Relaxed structures from a DFT study of interstitial Ag in GaP (F-43m)

They can include metastable forms and reference structures, such as a clean host or a free molecule. Learned potentials proposed many of the starting structures, and made any amorphous part.

A periodic cell (AgGa27P27, charge +1), relaxed in r2SCAN:
55
Lattice="-8.178 0 8.178 0 8.178 8.178 -8.178 8.178 0" pbc="T T T"
Ga -2.677 2.64 0.052
Ga -5.451 5.445 0.08
Ga -0.078 2.641 2.652
Ga -2.741 5.439 2.722
Ga -5.469 8.167 2.724
P -4.097 4.081 4.083
P -6.823 6.805 4.086
P -9.563 9.52 4.089
Ga -5.468 0.083 5.442
Ga -2.74 2.724 5.442
Ga -5.463 5.442 5.445
Ga -0.097 5.445 5.428
Ga -8.184 8.168 5.439
Ga -2.745 8.163 5.444
Ga -5.467 10.806 5.441
Ga -10.835 5.445 5.459
P -6.826 4.081 6.81
P -9.535 6.824 6.825
P -4.103 6.803 6.804
P -12.265 9.548 6.821
P -6.84 9.519 6.821
P -9.56 12.248 6.817
Ga -5.466 2.724 8.167
Ga -8.188 5.439 8.166
Ga -2.746 5.444 8.161
Ga -10.91 8.181 8.175
Ga -5.463 8.162 8.162
Ga -0.055 8.197 8.211
Ga -8.188 10.902 8.175
P -9.555 4.08 9.531
P -6.848 6.824 9.517
P -14.997 9.52 9.523
P -9.553 9.543 9.533
P -4.109 9.516 9.538
P -12.269 12.247 9.524
P -9.557 14.967 9.531
P -12.26 6.824 9.552
P -6.834 12.25 9.551
Ga -5.48 5.443 10.81
Ga -8.194 8.186 10.89
Ga -2.699 8.197 10.854
Ga -10.911 10.902 10.897
Ga -5.454 10.903 10.899
Ga -8.185 13.631 10.903
P -9.568 6.825 12.238
P -12.265 9.519 12.245
P -6.842 9.557 12.244
P -15.093 12.188 12.168
P -12.24 15.043 12.216
P -9.539 12.252 12.253
Ga -8.188 10.903 13.631
Ag -13.645 13.533 13.624
P -9.547 9.516 14.977
P -15.047 15.043 15.03
P -12.196 12.186 15.073

A periodic cell (AgGa27P27, charge -1), relaxed in r2SCAN:
55
Lattice="-8.178 0 8.178 0 8.178 8.178 -8.178 8.178 0" pbc="T T T"
Ga -2.728 2.726 0.01
Ga -2.729 0.014 2.723
Ga -0.009 2.726 2.734
Ga -8.169 5.462 2.731
P -4.09 4.099 4.089
P -6.817 6.836 4.095
P -9.543 9.54 4.088
Ga -8.168 2.727 5.449
Ga -0.012 5.458 5.446
Ga -8.198 8.171 5.442
Ga -5.451 0.016 5.455
Ga -2.725 2.729 5.453
Ga -10.816 5.519 5.537
Ga -5.455 5.465 5.453
Ga -5.562 10.722 5.607
P -6.818 4.091 6.82
P -4.102 6.842 6.811
P -12.262 9.541 6.819
P -9.551 12.291 6.81
P -9.497 6.849 6.856
P -6.953 9.456 6.94
Ga -8.177 0.007 8.176
Ga -5.447 2.726 8.169
Ga -8.175 5.424 8.185
Ga -13.618 5.466 8.19
Ga -2.742 5.468 8.161
Ga -10.906 8.176 8.168
Ga -5.448 8.169 8.191
Ga -8.189 10.951 8.176
P -9.421 9.467 9.428
P -9.537 4.089 9.541
P -12.256 6.838 9.545
P -6.844 6.833 9.521
P -14.989 9.547 9.547
P -4.094 9.54 9.535
P -12.248 12.258 9.499
P -6.813 12.286 9.543
P -9.541 14.997 9.536
Ga -5.523 5.499 10.831
Ga -10.787 10.742 10.783
Ga -10.902 5.465 10.905
Ga -13.613 8.188 10.919
Ga -8.164 8.168 10.915
Ga -5.454 10.907 10.899
P -9.537 6.834 12.261
P -6.815 9.541 12.265
P -12.262 9.562 12.272
P -15.034 12.244 12.299
Ag -12.278 12.201 12.293
P -9.503 12.255 12.252
P -12.265 15.039 12.271
Ga -10.917 8.182 13.617
P -9.544 9.548 14.989
P -12.273 12.262 15.032
P -14.992 14.994 14.994

A periodic cell (AgGa27P27, atomic moments summing to 0.4 μB), relaxed in r2SCAN:
55
Lattice="-8.178 0 8.178 0 8.178 8.178 -8.178 8.178 0" pbc="T T T"
Ga -2.72 2.72 0.009
Ga -5.456 5.463 0.013
Ga -8.178 8.177 0.001
Ga -2.72 0.015 2.719
Ga -0.009 2.72 2.723
Ga -8.166 5.462 2.721
Ga -5.453 8.175 2.725
P -4.089 4.09 4.09
P -6.817 6.823 4.095
P -9.542 9.543 4.09
Ga -8.19 8.176 5.436
Ga -5.457 0.013 5.458
Ga -8.17 2.722 5.458
Ga -2.726 2.728 5.454
Ga -10.813 5.535 5.542
Ga -5.451 5.459 5.452
Ga -0.012 5.46 5.458
Ga -2.724 8.173 5.455
Ga -5.555 10.77 5.572
P -6.813 4.089 6.815
P -4.094 6.825 6.816
P -12.267 9.542 6.817
P -9.543 12.272 6.814
P -9.494 6.853 6.864
P -6.9 9.477 6.896
Ga -5.456 2.722 8.17
Ga -8.176 5.419 8.183
Ga -2.723 5.462 8.164
Ga -10.918 8.18 8.173
Ga -5.436 8.174 8.187
Ga -8.185 10.927 8.179
P -9.542 4.087 9.545
P -12.261 6.824 9.543
P -6.856 6.846 9.506
P -14.992 9.54 9.542
P -9.466 9.483 9.471
P -4.089 9.542 9.54
P -12.259 12.265 9.5
P -6.815 12.27 9.542
P -9.542 14.993 9.541
Ga -5.533 5.528 10.822
Ga -10.802 10.785 10.802
Ga -10.904 5.459 10.907
Ga -8.171 8.175 10.924
Ga -5.454 10.905 10.902
P -9.539 6.822 12.265
P -12.265 9.521 12.27
P -6.815 9.542 12.269
Ag -12.276 12.226 12.286
P -15.036 12.257 12.28
P -9.499 12.265 12.263
P -12.263 15.038 12.269
P -9.539 9.54 14.995
P -12.27 12.264 15.037
P -14.992 14.994 14.994

A periodic cell (AgGa27P27, atomic moments summing to 0.4 μB), relaxed in r2SCAN with forces of up to 0.14 eV/Å left:
55
Lattice="-8.178 0 8.178 0 8.178 8.178 -8.178 8.178 0" pbc="T T T"
Ga -5.461 8.152 2.716
P -3.98 4.001 3.985
P -6.828 6.762 4.023
P -9.573 9.579 4.014
Ga -5.34 5.236 5.331
Ga -8.313 8.244 5.359
Ga -2.719 8.153 5.455
Ga -10.885 10.878 5.464
Ga -5.453 10.898 5.453
Ga -8.176 13.613 5.451
Ag -6.593 6.952 6.616
P -6.8 4.046 6.803
P -9.585 6.811 6.808
P -4.019 6.762 6.829
P -12.259 9.531 6.802
P -6.818 9.576 6.83
P -9.533 12.238 6.817
Ga -10.872 2.735 8.151
Ga -8.178 5.42 8.18
Ga -10.926 8.163 8.182
Ga -13.63 10.871 8.174
Ga -8.197 10.886 8.202
Ga -10.888 13.57 8.203
Ga -5.45 13.613 8.177
Ga -8.175 16.338 8.174
Ga -5.346 8.244 8.334
P -9.534 4.078 9.533
P -12.268 6.796 9.541
P -14.992 9.521 9.534
P -6.812 12.239 9.538
P -9.534 14.957 9.535
P -6.801 6.805 9.584
P -9.551 9.508 9.555
P -3.999 9.585 9.583
P -12.271 12.227 9.554
Ga -8.15 2.732 10.871
Ga -10.867 5.447 10.864
Ga -8.178 8.161 10.925
Ga -10.92 10.86 10.922
Ga -5.459 10.879 10.888
Ga -13.621 13.605 10.918
Ga -8.204 13.57 10.889
Ga -10.886 16.3 10.895
P -9.541 6.793 12.268
P -12.285 9.499 12.283
P -6.803 9.531 12.261
P -9.553 12.227 12.277
P -14.991 12.25 12.266
P -12.256 14.981 12.261
Ga -8.174 10.869 13.633
Ga -10.915 13.608 13.627
Ga -13.626 16.345 13.625
P -9.538 9.518 14.993
P -12.265 12.25 14.991
P -14.986 14.977 14.989

A periodic cell (AgGa27P27, charge -1), relaxed in r2SCAN with forces of up to 0.19 eV/Å left:
55
Lattice="-8.178 0 8.178 0 8.178 8.178 -8.178 8.178 0" pbc="T T T"
Ga -2.731 0.054 2.68
P -4.141 4.108 4.036
P -9.563 9.587 4.027
P -6.857 6.837 4.053
Ga -2.766 2.749 5.394
Ga -5.493 5.476 5.419
Ga -8.254 8.191 5.399
Ga -2.776 8.175 5.415
Ga -5.58 10.851 5.476
P -9.627 6.83 6.739
P -9.57 12.302 6.732
P -6.859 4.114 6.783
P -4.144 6.844 6.791
P -6.93 9.546 6.786
P -12.314 9.566 6.754
Ga -5.466 2.759 8.127
Ga -8.273 5.481 8.085
Ga -2.723 5.474 8.091
Ga -10.957 8.2 8.113
Ga -5.557 8.223 8.115
Ga -8.257 10.93 8.134
Ga -2.779 10.914 8.148
Ga -5.5 13.645 8.147
P -7.1 7.002 9.322
P -12.201 12.239 9.399
P -9.58 4.107 9.486
P -12.307 6.834 9.494
P -4.144 9.542 9.488
P -15.009 9.577 9.502
P -9.613 9.567 9.478
P -6.865 12.28 9.493
P -9.562 15.019 9.488
Ag -5.249 6.041 10.281
Ga -8.276 8.237 10.844
Ga -8.188 2.775 10.864
Ga -10.939 5.473 10.855
Ga -13.665 8.19 10.868
Ga -10.92 10.892 10.863
Ga -5.504 10.911 10.853
Ga -8.2 13.651 10.858
Ga -12.673 12.56 11.936
P -9.583 6.838 12.224
P -12.318 9.53 12.246
P -6.865 9.543 12.215
P -9.534 12.28 12.216
P -15.061 12.259 12.276
P -12.236 15.118 12.264
Ga -8.203 5.476 13.573
Ga -5.485 8.205 13.582
Ga -8.196 10.922 13.585
Ga -10.944 13.636 13.592
P -9.581 9.56 14.947
P -12.337 12.265 14.986
P -15.028 15.018 14.951
Ga -8.199 8.216 16.315

A periodic cell (AgGa27P27, charge -1), relaxed in r2SCAN with forces of up to 0.15 eV/Å left:
55
Lattice="-8.178 0 8.178 0 8.178 8.178 -8.178 8.178 0" pbc="T T T"
Ag -2.313 0.697 2.015
Ga -8.189 5.462 2.725
Ga -10.011 7.161 3.748
P -4.132 4.115 4.066
P -6.812 6.851 4.069
P -9.494 9.692 4.132
Ga -2.756 2.779 5.433
Ga -5.469 5.493 5.432
Ga -8.217 8.2 5.442
Ga -5.541 10.933 5.428
P -6.859 4.139 6.794
P -9.615 6.841 6.83
P -4.135 6.865 6.811
P -12.304 9.594 6.798
P -6.899 9.573 6.781
P -9.582 12.31 6.789
Ga -5.539 8.232 8.129
Ga -2.853 10.961 8.143
Ga -5.478 2.792 8.159
Ga -8.235 5.493 8.173
Ga -2.744 5.508 8.15
Ga -10.957 8.221 8.174
Ga -8.229 10.946 8.155
Ga -5.534 13.675 8.161
P -4.332 9.695 9.404
P -9.442 14.962 9.407
P -9.604 4.114 9.506
P -12.318 6.847 9.518
P -6.862 6.859 9.52
P -15.013 9.595 9.515
P -9.591 9.585 9.528
P -12.289 12.33 9.526
P -6.873 12.306 9.517
Ga -8.186 2.809 10.884
Ga -10.951 5.484 10.881
Ga -5.469 5.525 10.894
Ga -13.656 8.218 10.881
Ga -8.217 8.229 10.889
Ga -10.95 10.945 10.897
Ga -5.53 10.972 10.875
P -9.592 6.86 12.245
P -15.018 12.337 12.231
P -12.32 9.586 12.256
P -6.86 9.595 12.256
P -9.601 12.291 12.273
P -12.353 15 12.318
Ga -8.22 5.497 13.603
Ga -10.952 8.228 13.622
Ga -5.484 8.23 13.604
Ga -8.235 10.936 13.618
Ga -11.038 13.603 13.69
P -15.021 15.051 14.935
P -9.6 9.597 14.989
P -12.39 12.285 14.992
Ga -8.167 8.228 16.284

A periodic cell (AgGa27P27, atomic moments summing to 0.5 μB), relaxed in r2SCAN with forces of up to 0.15 eV/Å left:
55
Lattice="-8.178 0 8.178 0 8.178 8.178 -8.178 8.178 0" pbc="T T T"
Ga -2.71 0.072 2.697
Ga -5.501 8.187 2.684
P -4.146 4.098 4.041
P -6.867 6.821 4.043
P -9.569 9.576 4.064
Ga -2.789 2.748 5.41
Ga -5.51 5.454 5.408
Ga -8.25 8.159 5.407
Ga -2.792 8.197 5.409
Ga -10.89 5.419 5.471
Ga -5.55 10.877 5.453
P -6.86 4.09 6.783
P -9.581 6.813 6.797
P -4.171 6.844 6.763
P -12.303 9.553 6.786
P -6.942 9.567 6.759
P -9.593 12.289 6.756
Ga -5.495 2.737 8.139
Ga -8.227 5.457 8.131
Ga -2.746 5.472 8.088
Ga -10.949 8.178 8.143
Ga -5.637 8.222 8.079
Ga -8.261 10.926 8.15
Ga -2.779 10.904 8.136
Ga -5.505 13.635 8.141
P -9.595 4.091 9.489
P -12.322 6.819 9.502
P -6.978 6.856 9.455
P -9.578 9.528 9.502
P -4.162 9.537 9.477
P -15.035 9.559 9.504
P -12.21 12.189 9.466
P -6.869 12.27 9.5
P -9.566 15.014 9.492
Ag -4.655 6.527 9.945
Ga -8.228 2.742 10.846
Ga -10.952 5.456 10.857
Ga -8.236 8.18 10.855
Ga -10.898 10.86 10.88
Ga -5.504 10.905 10.859
Ga -8.223 13.634 10.862
Ga -13.047 12.891 11.642
P -9.614 6.835 12.225
P -6.858 9.53 12.217
P -12.337 9.555 12.234
P -9.561 12.257 12.234
P -15.136 12.224 12.313
P -12.19 15.072 12.37
Ga -8.255 5.501 13.598
Ga -5.503 8.209 13.611
Ga -8.204 10.894 13.593
P -9.589 9.547 14.951
P -12.331 12.258 14.963
P -15.036 15.004 14.953
Ga -8.208 8.201 16.306

A periodic cell (AgGa27P27, atomic moments summing to 0.4 μB), relaxed in r2SCAN:
55
Lattice="-8.178 0 8.178 0 8.178 8.178 -8.178 8.178 0" pbc="T T T"
Ga -2.739 5.404 2.729
Ga -8.204 10.867 2.736
Ga -5.543 8.022 2.828
P -4.103 4.053 4.09
P -9.552 9.501 4.093
P -6.89 6.719 4.155
Ga -8.182 8.156 5.448
Ga -10.913 10.871 5.44
Ga -5.438 5.412 5.456
Ga -2.733 8.129 5.466
Ga -5.466 10.874 5.469
Ga -8.193 13.589 5.458
P -9.465 6.705 6.736
P -6.864 4.083 6.771
P -4.103 6.778 6.821
P -12.273 9.492 6.77
P -6.825 9.504 6.819
P -9.555 12.224 6.818
Ga -5.553 2.766 8.097
Ga -10.808 7.997 8.063
Ga -8.178 5.402 8.203
Ga -5.466 8.143 8.184
Ga -8.178 10.872 8.176
Ga -2.735 10.872 8.182
Ga -10.911 13.605 8.173
Ga -5.463 13.585 8.18
Ga -8.202 16.308 8.181
P -9.549 4.055 9.543
P -12.272 6.754 9.541
P -6.824 6.771 9.546
Ag -12.25 9.48 9.516
P -9.507 9.489 9.537
P -4.098 9.505 9.544
P -6.825 12.231 9.546
P -12.276 12.273 9.548
P -9.556 14.952 9.547
P -15.045 9.493 9.553
Ga -8.182 8.124 10.913
Ga -5.464 10.869 10.906
Ga -13.65 13.6 10.919
Ga -8.19 13.589 10.885
Ga -10.917 16.318 10.91
Ga -10.822 10.942 11.002
P -9.554 6.77 12.271
P -12.277 9.499 12.312
P -6.824 9.493 12.266
P -15.009 12.224 12.275
P -9.496 12.263 12.313
P -12.276 14.949 12.272
Ga -8.184 10.824 13.632
Ga -10.93 13.581 13.624
Ga -13.65 16.302 13.623
P -9.552 9.498 14.998
P -12.272 12.233 14.998
P -15.007 14.949 15

A periodic cell (AgGa27P27, charge -1), relaxed in r2SCAN with forces of up to 0.14 eV/Å left:
55
Lattice="-8.178 0 8.178 0 8.178 8.178 -8.178 8.178 0" pbc="T T T"
Ga -2.732 0.059 2.68
P -4.142 4.106 4.038
P -9.563 9.587 4.027
P -6.862 6.834 4.051
Ga -2.768 2.746 5.395
Ga -5.497 5.473 5.417
Ga -8.26 8.185 5.399
Ga -2.781 8.182 5.416
Ga -5.585 10.848 5.481
P -9.627 6.823 6.744
P -9.569 12.3 6.729
P -6.859 4.113 6.786
P -4.149 6.845 6.786
P -6.938 9.54 6.79
P -12.312 9.563 6.76
Ga -5.465 2.76 8.129
Ga -8.27 5.481 8.091
Ga -2.719 5.476 8.079
Ga -10.956 8.194 8.119
Ga -5.574 8.214 8.118
Ga -8.261 10.93 8.138
Ga -2.783 10.917 8.148
Ga -5.503 13.644 8.146
P -7.082 6.968 9.355
P -12.18 12.228 9.392
P -9.584 4.107 9.488
P -12.312 6.832 9.497
P -4.151 9.542 9.484
P -15.01 9.58 9.502
P -9.61 9.562 9.482
P -6.867 12.279 9.495
P -9.563 15.022 9.485
Ag -5.115 6.115 10.211
Ga -8.273 8.229 10.845
Ga -8.191 2.775 10.865
Ga -10.942 5.473 10.859
Ga -13.669 8.19 10.868
Ga -10.919 10.89 10.873
Ga -5.506 10.909 10.855
Ga -8.206 13.649 10.856
Ga -12.718 12.583 11.906
P -9.588 6.84 12.229
P -12.325 9.535 12.246
P -6.868 9.541 12.217
P -9.537 12.278 12.219
P -15.072 12.25 12.287
P -12.224 15.125 12.279
Ga -8.206 5.478 13.574
Ga -5.486 8.208 13.584
Ga -8.197 10.921 13.588
Ga -10.948 13.625 13.59
P -15.029 15.019 14.949
P -9.584 9.562 14.95
P -12.341 12.263 14.982
Ga -8.198 8.218 16.314

A periodic cell (AgGa27P27, charge -1), relaxed in r2SCAN with forces of up to 0.14 eV/Å left:
55
Lattice="-8.178 0 8.178 0 8.178 8.178 -8.178 8.178 0" pbc="T T T"
Ga -2.733 0.059 2.678
P -4.147 4.106 4.036
P -6.869 6.836 4.048
P -9.565 9.59 4.025
Ga -2.771 2.748 5.394
Ga -5.501 5.475 5.413
Ga -8.27 8.182 5.397
Ga -2.783 8.185 5.415
Ga -5.588 10.846 5.482
P -9.572 12.303 6.726
P -6.857 4.113 6.785
P -9.622 6.82 6.754
P -4.154 6.848 6.781
P -6.945 9.536 6.788
P -12.311 9.564 6.761
Ga -5.465 2.761 8.129
Ga -8.26 5.482 8.1
Ga -2.722 5.478 8.074
Ga -10.956 8.194 8.121
Ga -5.585 8.211 8.114
Ga -8.266 10.929 8.135
Ga -2.785 10.917 8.149
Ga -5.506 13.645 8.145
P -7.061 6.948 9.379
P -12.174 12.223 9.39
P -9.586 4.108 9.487
P -12.313 6.831 9.496
P -4.155 9.539 9.48
P -15.011 9.581 9.502
P -9.606 9.557 9.487
P -6.871 12.278 9.492
P -9.564 15.022 9.482
Ag -5.05 6.142 10.198
Ga -8.266 8.223 10.847
Ga -8.194 2.776 10.864
Ga -10.944 5.472 10.858
Ga -13.672 8.189 10.866
Ga -10.918 10.89 10.876
Ga -5.507 10.909 10.851
Ga -8.211 13.647 10.854
Ga -12.735 12.587 11.902
P -9.592 6.841 12.228
P -12.328 9.537 12.244
P -6.864 9.542 12.218
P -9.539 12.276 12.223
P -15.078 12.247 12.29
P -12.212 15.127 12.294
Ga -8.211 5.479 13.572
Ga -5.486 8.208 13.586
Ga -8.195 10.92 13.59
Ga -10.942 13.621 13.597
P -9.586 9.565 14.95
P -15.031 15.019 14.949
P -12.343 12.262 14.981
Ga -8.198 8.22 16.313

A periodic cell (AgGa64P64, charge +1), relaxed in r2SCAN:
129
Lattice="-10.904 0 10.904 0 10.904 10.904 -10.904 10.904 0" pbc="T T T"
Ga -2.726 2.725 0.009
Ga -0.066 0.064 0.066
Ga -5.372 5.37 0.081
Ga -8.171 8.179 0.095
Ga -2.726 0.004 2.727
Ga -5.444 2.725 2.728
Ga -0.005 2.723 2.726
Ga -8.176 5.448 2.737
Ga -2.726 5.445 2.727
Ga -10.907 8.182 2.735
Ga -5.448 8.177 2.737
Ga -8.181 10.909 2.737
P -4.09 4.09 4.094
P -6.817 6.818 4.089
P -9.54 9.54 4.089
P -12.264 12.262 4.092
Ga -5.388 0.063 5.388
Ga -8.173 2.736 5.447
Ga -2.727 2.723 5.448
Ga -0.079 5.371 5.374
Ga -13.622 8.182 5.449
Ga -2.739 8.175 5.448
Ga -8.181 13.62 5.45
Ga -10.903 5.456 5.454
Ga -5.457 5.454 5.453
Ga -8.179 8.18 5.455
Ga -10.902 10.9 5.455
Ga -5.455 10.903 5.454
P -6.816 4.09 6.817
P -9.54 6.816 6.817
P -4.092 6.814 6.815
P -12.269 9.54 6.817
P -6.816 9.541 6.817
P -14.984 12.276 6.821
P -9.541 12.266 6.816
P -12.281 14.978 6.822
Ga -8.181 0.091 8.176
Ga -10.91 2.736 8.184
Ga -5.449 2.735 8.176
Ga -13.62 5.448 8.181
Ga -8.177 5.456 8.18
Ga -2.736 5.451 8.176
Ga -16.264 8.178 8.187
Ga -10.902 8.18 8.178
Ga -5.453 8.18 8.179
Ga -0.092 8.182 8.17
Ga -13.62 10.909 8.176
Ga -8.178 10.904 8.179
Ga -2.737 10.908 8.181
Ga -10.907 13.62 8.175
Ga -5.45 13.621 8.179
Ga -8.178 16.263 8.178
P -9.54 4.09 9.541
P -12.268 6.818 9.54
P -6.814 6.817 9.542
P -9.54 9.541 9.541
P -4.089 9.541 9.542
P -12.267 12.268 9.543
P -6.816 12.269 9.541
P -14.994 14.995 9.541
P -14.974 9.56 9.56
P -17.705 12.283 9.556
P -9.557 14.978 9.556
P -12.279 17.705 9.553
Ga -8.181 2.735 10.907
Ga -10.904 5.455 10.9
Ga -5.454 5.455 10.903
Ga -13.62 8.177 10.908
Ga -8.177 8.18 10.903
Ga -2.734 8.181 10.905
Ga -16.348 10.915 10.912
Ga -10.903 10.903 10.902
Ga -5.456 10.903 10.901
Ga -13.63 13.634 10.902
Ga -8.178 13.621 10.907
Ga -10.909 16.353 10.911
P -12.263 4.091 12.266
P -14.979 6.819 12.282
P -9.541 6.815 12.265
P -12.268 9.544 12.268
P -6.815 9.541 12.268
P -17.701 9.56 12.288
P -20.44 12.276 12.277
P -14.989 12.274 12.272
P -9.542 12.266 12.267
P -4.092 12.262 12.265
P -17.72 14.995 12.267
P -12.271 14.993 12.271
P -6.821 14.977 12.282
P -14.996 17.722 12.265
P -9.553 17.705 12.285
P -12.279 20.439 12.278
Ga -8.181 5.451 13.621
Ga -10.909 8.175 13.618
Ga -5.451 8.181 13.623
Ga -13.629 10.907 13.632
Ga -8.176 10.908 13.62
Ga -16.359 13.634 13.631
Ga -10.902 13.632 13.629
Ga -13.632 16.364 13.629
P -12.28 6.819 14.981
P -14.993 9.544 14.993
P -9.562 9.559 14.973
P -17.718 12.268 14.994
P -12.269 12.275 14.992
P -6.818 12.276 14.98
P -20.439 14.978 14.979
P -14.99 14.994 14.99
P -9.543 14.993 14.995
P -17.708 17.705 14.981
P -12.266 17.72 14.994
P -14.983 20.439 14.982
Ga -8.187 8.181 16.265
Ga -10.909 10.915 16.351
Ga -13.632 13.633 16.359
Ga -16.349 16.354 16.352
P -20.533 17.648 17.631
P -12.288 9.559 17.699
P -14.994 12.266 17.719
P -9.557 12.29 17.704
P -17.705 14.978 17.703
P -12.265 14.993 17.718
P -14.976 17.705 17.708
P -17.66 20.516 17.661
Ag -19.082 19.016 19.086
P -12.281 12.276 20.443
P -14.979 14.976 20.44
P -17.63 17.645 20.536
P -20.504 20.517 20.507

A periodic cell (AgGa64P64, charge -1), relaxed in r2SCAN with forces of up to 0.11 eV/Å left:
129
Lattice="-10.904 0 10.904 0 10.904 10.904 -10.904 10.904 0" pbc="T T T"
Ga -2.727 2.723 0.003
Ga -8.18 8.175 0.004
Ga -5.452 2.724 2.727
Ga -2.726 5.447 2.727
Ga -8.179 5.451 2.729
Ga -5.457 8.172 2.729
Ga -8.205 10.888 2.724
Ga -10.9 13.627 2.727
P -4.09 4.086 4.092
P -6.818 6.811 4.095
P -9.56 9.531 4.085
P -12.27 12.265 4.085
Ga -8.193 8.175 5.449
Ga -8.171 2.725 5.458
Ga -5.452 5.451 5.459
Ga -2.731 8.171 5.459
Ga -10.913 10.901 5.452
Ga -5.456 10.896 5.459
Ga -13.631 13.625 5.453
Ga -8.205 13.63 5.467
P -6.818 4.09 6.819
P -9.582 6.81 6.781
P -4.099 6.823 6.82
P -12.278 9.537 6.812
P -6.841 9.573 6.78
P -15 12.257 6.805
P -9.559 12.267 6.82
P -12.249 14.996 6.789
Ga -2.696 5.449 8.142
Ga -8.228 5.454 8.132
Ga -5.503 8.226 8.128
Ga -10.901 2.725 8.187
Ga -13.628 5.451 8.18
Ga -16.355 8.177 8.179
Ga -10.909 8.179 8.172
Ga -19.075 10.91 8.186
Ga -13.633 10.903 8.171
Ga -8.191 10.908 8.177
Ga -2.731 10.896 8.184
Ga -16.349 13.626 8.171
Ga -10.913 13.628 8.175
Ga -5.458 13.626 8.183
Ga -8.182 16.35 8.178
Ga -10.903 19.077 8.183
P -7.064 7.022 9.332
P -14.905 14.929 9.445
P -9.538 4.086 9.542
P -12.265 6.812 9.542
P -14.99 9.536 9.54
P -4.098 9.534 9.53
P -9.579 9.571 9.538
P -12.255 12.246 9.531
P -17.707 12.265 9.549
P -6.819 12.26 9.544
P -9.54 14.985 9.537
P -12.261 17.713 9.544
Ag -5.231 6.032 10.318
Ga -10.899 5.45 10.905
Ga -13.628 8.175 10.904
Ga -8.232 8.223 10.898
Ga -2.701 8.207 10.906
Ga -21.796 10.91 10.903
Ga -16.352 10.889 10.913
Ga -10.916 10.908 10.901
Ga -5.452 10.894 10.903
Ga -19.069 13.634 10.913
Ga -13.598 13.591 10.914
Ga -8.179 13.626 10.905
Ga -10.887 16.349 10.906
Ga -5.455 16.355 10.903
Ga -15.394 15.277 11.972
P -12.265 4.085 12.268
P -14.993 6.811 12.268
P -9.54 6.813 12.27
P -17.726 9.535 12.272
P -12.263 9.533 12.271
P -6.82 9.536 12.264
P -15.001 12.226 12.296
P -20.446 12.268 12.258
P -9.535 12.254 12.267
P -4.091 12.262 12.267
P -17.768 14.931 12.339
P -12.217 14.978 12.272
P -6.816 14.991 12.269
P -9.541 17.719 12.271
P -14.921 17.814 12.326
P -12.249 20.465 12.261
Ga -10.901 8.169 13.631
Ga -5.45 8.187 13.634
Ga -13.63 10.879 13.64
Ga -8.173 10.895 13.629
Ga -10.878 13.62 13.635
Ga -19.077 16.35 13.63
Ga -10.916 19.078 13.629
Ga -13.632 21.803 13.63
Ga -16.433 13.537 13.723
Ga -13.609 16.336 13.655
P -12.27 6.812 14.995
P -14.998 9.53 15.002
P -9.54 9.535 14.995
P -12.266 12.263 14.994
P -6.815 12.264 14.993
P -20.448 15.001 14.991
P -15.01 14.963 15.037
P -9.536 14.991 15.003
P -17.71 17.712 14.995
P -12.267 17.721 15.003
P -15.003 20.453 15
P -17.776 12.205 15.055
Ga -21.796 16.356 16.35
Ga -10.922 16.357 16.344
Ga -10.903 10.902 16.357
Ga -13.631 13.618 16.377
Ga -16.357 16.347 16.374
Ga -19.075 19.075 16.352
Ga -13.636 19.084 16.352
Ga -16.358 21.803 16.361
P -12.265 9.537 17.722
P -14.998 12.256 17.728
P -9.539 12.264 17.723
P -17.728 14.985 17.726
P -12.264 14.988 17.724
P -20.441 17.721 17.721
P -14.992 17.718 17.724
P -17.724 20.44 17.725
P -12.27 12.264 20.446
P -14.994 14.99 20.446
P -17.722 17.717 20.444
P -20.439 20.443 20.443
